crystal, space group, system, functional, remark, result, measured
Mo₂W, "Fmmm, orthorhombic", "+4.5% [001] uniaxial strain, lateral dimensions fixed", PBEsol, doubtful, energy difference ΔE with respect to the unstrained lattice 39.25 meV atom⁻¹, -
AsGa₂P, "P3m1, trigonal", in the Al₂PAs lattice, GW (G₀W₀@PBE), -, calculated bandgap energy 1.5 eV, "unstrained AsGa2P (alloy, F-43m): band gap = 2.0 eV (300 K)"
AgPdSn₈, "C222, orthorhombic", -, PET-OMat-S (machine-learned potential), -, formation energy -0.1 eV/atom, -
AgAuO₄Sc₂, "P6̄m2, hexagonal", -, HSE06, -, calculated bandgap energy 2.7 eV, -
Al₃As₂Ga₃Sb₄, "Cm, monoclinic", -, r²SCAN, -, harmonic average of the effective mass of holes over crystal directions 0.180 m_e, -
C₂MoTa, "C2/m, monoclinic", -, PBE, -, mean distance d_avg of the 6 nearest atoms from the Mo site 2.213 angstrom, -
Ge₃PdPt₃Si, "Pm, monoclinic", (010) in-plane biaxial strain of +0.8%, PBE, -, mean atomic volume 17 Å³/atom, -
NaCl-type SeSn, -, in the PbSe lattice, PET-MAD-S 1.6 (machine-learned potential), -, longitudinal sound speed in the polycrystalline material 3.443 km/s; isotropic aggregate VS 2.007 km/s; Debye temperature (elastic) 214.3 K, "unstrained SeSn (Pnma): longitudinal speed of sound = 2730 m/s (ultrasonic pulse echo), transverse speed of sound = 1250 m/s (ultrasonic pulse echo), Debye temperature = 189 K (polycrystal, calorimetric, T^3 term of the low-temperature heat capacity)"
HfWO2, P-6, -, PET-OMat-S (machine-learned potential), without LO-TO splitting, highest phonon wavenumber at q = 0 (without LO–TO splitting) 493 1/cm, -
GaGeScTe₄, "I4̄m2, tetragonal", -, PET-MAD-S 1.6 (machine-learned potential), -, formation energy -0.5 eV/atom, -
tetragonal S₂Si, "I4̄2d, tetragonal", -1.5% axial strain in the [100] direction, HSEsol, -, calculated lowest direct band-gap energy E_dir 3.962 eV, -
N₃Sc₂Y, "P3̄m1, trigonal", (0001) in-plane biaxial strain of -3%, PBEsol, -, DOS near EF (about ±0.2 eV) 0.039 states/eV per atom; energy difference ΔE with respect to the unstrained lattice 32.09 meV atom⁻¹; ⟨σ∥⟩ (tension positive) -14.49 GPa, -
FeMn2PtNi4, P4mm, -, MACE-MPA-0 (machine-learned potential), -, mean atomic volume 12 Å³/atom, -
orthorhombic Br₃CsPb, "Pnma, orthorhombic", (001) in-plane biaxial strain of +2.4%, PBE0, -, calculated bandgap energy 4.3 eV, -
NiPt, P3m1, +1.6% biaxial strain in the (11-20) plane, PBE, -, net magnetic moment μ 0.5 Bohr magnetons per atom, "unstrained NiPt (disordered, Fm-3m): saturation moment per atom = 0.25 μB (disordered, vibrating sample magnetometer)"
O₆Pb₂TiZr, "Amm2, orthorhombic", -, PBEsol, -, formation energy -2.4 eV/atom, -
MgO₃Si, "R32, rhombohedral", -2.4% axial strain in the [11̄00] direction, HSE06@PBE, -, calculated lowest direct band-gap energy E_dir 7.012 eV, "unstrained MgO3Si (enstatite, Pbca): band gap = 8.8 eV (300 K, normal-incidence specular reflectance)"
Li₅Mn₅Ni₂O₁₂, "C2, monoclinic", -, PBE+U, -, formation energy -2.0 eV/atom, -
AsCuHg, "P4/nmm, tetragonal", at 1.5 gigapascals, PBEsol, -, calculated bandgap energy 0.0 eV, -
Ge9Si7, Cm, -, r²SCAN, -, mean atomic volume 21 Å³/atom, -
InN₄Sc₃, "C2/c, monoclinic", -, PBEsol, -, total-energy difference E − E(ordered Pmmm) -5.830 meV atom⁻¹, -
AuGaLi₂, "F4̄3m, cubic", -, PBEsol, -, DOS near EF (about ±0.2 eV) 0.295 states/eV per atom; mean Fermi speed 10.39 10⁵ m/s, -
Au2ScGaSe4, P-3m1, -, r2SCAN+D3(BJ), without LO-TO splitting, highest phonon wavenumber at q = 0 (without LO–TO splitting) 321 1/cm, -
CHf₂Si, "R3̄m, rhombohedral", -, r2SCAN+rVV10, -, DOS near EF (about ±0.2 eV) 0.343 states/eV per atom; mean Fermi speed 6.209 10⁵ m/s, -